Formula	Space group	expt.	Functional	Average volume per atom [Å3/atom]
tetragonal Hf3Rh2IrBi3	I-4m2	-	GGA-PBE	22
trigonal CuInAs2S6	P31c	-	r2SCAN+rVV10	22
hexagonal KZnP	P63/mmc	volume = 24.48 Å³/atom (diffraction)	HSEsol	24
cubic MnPtGa	F-43m	MnPtGa (P63/mmc): volume = 15.08 Å³/atom (diffraction)	r2SCAN meta-GGA	18